Calculated properties

[WC] RuCaSi2 (space group P4/mmm): density of states within about 0.2 eV of the Fermi level = 0.727 states/eV per atom, mean Fermi velocity = 3.031 10⁵ m/s
[PBEsol] Ag2SrI4 (space group C2/m) (remark: without LO-TO splitting): top optical phonon = 137 cm⁻¹
[r2SCAN] PdV2SrO8 (space group P-3): mean electron mass = 2.85 electron masses
[HISS+SOC] AlIn3P4 (space group P3m1): computed band gap = 2.4 eV [experiment: AlIn3P4 (alloy, P63mc): band gap = 2.05 eV (nanostructure, 300 K, cathodoluminescence)]